First-principles data

hybrid DFT (HSE06) predicts that HfTaWMo [Pm] (on the lattice of TiTaWMo) has a computed VBM–CBM gap of 0.0 eV.

hybrid DFT (HSE06) gives CsTlCu2Br2Cl2 [C2] (remark: doubtful: it relaxed to a cell whose proportions differ from the given one's by over 8%) a computed VBM–CBM gap of 4.2 eV.

DFT (PBEsol) predicts that NiO (nickel(II) oxide) [R-3m] (-2.25% uniaxial strain along [11-20]) has a unit cell dimension a of 2.921 angstrom, a c of 7.163 angstrom, a density of 7.137 g/cc, a nearest-neighbor distance averaged over all atoms of 2.051 angstrom, a shortest Ni–neighbor distance in the first coordination shell of 2.051 angstrom and a longest Ni–X distance (X = first-shell neighbor) of 2.066 angstrom. Experiment gives unstrained NiO (NaCl type, rhombohedrally distorted, R-3m) a = 4.18 Å. Experiment gives unstrained NiO (trigonal, R-3m) a density of 6.853 g/cm³ (300 K, X-ray density).

DFT (PBEsol) predicts that Hf2ZrNbN4 [Pmmm] has an enthalpy of formation of -1.7 eV per atom.

DFT (PBEsol) predicts that LaTi2Si2C [P4/mmm] has an enthalpy of formation of -0.8 eV per atom.

DFT (PBEsol) predicts that delafossite silver aluminum oxide [R-3m] has a frequency of the lowest Γ-point optical mode (negative values denote imaginary frequencies) of 100.2 1/cm, a lattice thermal conductivity at room temperature, averaged over x, y and z of 44.69 W/m·K, a 300 K lattice thermal conductivity (LTC) transverse to the c axis of 47.11 W/m·K, a lattice thermal conductivity in the c direction at room temperature of 39.85 W/m·K and an isotropic average of the lattice thermal conductivity tensor at room temperature in the absence of isotopic disorder of 45.23 W/m·K.

AM05 predicts that AuAg4In [P3m1] has an enthalpy of formation of 0.0 eV per atom.

hybrid DFT (HSE06) gives CaRu2Al3 [P4/mmm] a density of states within about 0.2 eV of the Fermi energy of 0.351 states/eV per atom.

DSH gives BaZn2O3 [Immm] a computed VBM–CBM gap of 4.1 eV.

SevenNet-l3i5 (machine-learned potential) gives V4GaGe [P4/mmm] (+1% biaxial strain in the (001) plane) (remark: without LO-TO splitting) a top zone-centre optical mode of 299 1/cm.

DFT (PBEsol) gives CaEu2La3Zn3In3 [Imm2] an atomic volume of 27 Å3/atom.

BEEF-vdW predicts that Sr2PdSn3 [Cm] has a density of states within about 0.2 eV of the Fermi energy of 0.410 states/eV per atom.

DFT-LDA gives Ga5AlSb5As [P3m1] an enthalpy of formation of -0.2 eV per atom.

rev-vdW-DF2 gives 3R-tungsten disulphide (-1.2% uniaxial strain along [1-100]) a unit cell dimension a of 3.147 angstrom, a c of 18.59 angstrom, a density of 7.689 g/cc, a nearest-neighbor distance averaged over all atoms of 2.408 angstrom, a shortest S–neighbor distance in the first coordination shell of 2.408 angstrom and a longest S–X distance (X = first-shell neighbor) of 2.418 angstrom. When unstrained WS2 (3R, R3m) is measured, a = 3.16, c = 18.45 Å and the density is 7.73 g/cm³.

DFT (PBEsol) gives Ga2Al2NSb3 [R3m] a density of states within about 0.2 eV of the Fermi energy of 0.192 states/eV per atom.

DFT (r2SCAN) predicts that CsYIn2Br6 [R3] has a hole effective mass (harmonic mean over directions) of 1.014 m0.

DFT (PBEsol) gives NaC (sodium carbide) [P-62m] (remark: without LO-TO splitting) a top zone-centre optical mode of 1881 1/cm. When NaC (I41/acd) is measured, the highest zone-centre phonon is 1845 cm⁻¹ (powder, Raman).

DFT (r2SCAN) gives GaAl2P3 [I-4m2] (at 1 GPa) (remark: without LO-TO splitting) a top zone-centre optical mode of 465 1/cm.

MS0 predicts that TiNb3Ru [R3m] has an enthalpy of formation of -0.2 eV per atom.

vdW-DF-cx predicts that InZnF3 [Pm-3m] has an incompressibility of 96 GPa.

optB88-vdW predicts that HfNb2Si2C5 [R3m] (remark: doubtful: the average over energy may be far from the value at the Fermi level itself, and can even change the other way) has a density of states within about 0.2 eV of the Fermi energy of 0.383 states/eV per atom.

DFT (PBEsol) predicts that ScPt2In [P4/mmm] has an elastic tensor component C33 of 255.4 GPa, an elastic tensor component C44 of 60.59 GPa, a ħω_p (directional average) of 5.013 eV, a ħω_p,ab of 6.019 eV, a free-carrier plasma energy in the c direction of 1.717 eV and a ⟨ρλ⟩ (orientational average) of 12.82 10⁻¹⁶ Ω m².

AM05 gives Ti2Rh [I4/mmm] an atomic volume of 15 Å3/atom.

AM05 gives K5H4F [R-3m] (+2.4% shear strain between [0001] and [11-20]) an energy difference ΔE with respect to the unstrained lattice of 0.490 meV atom⁻¹ and a shearing stress (τ) of 0.297 GPa.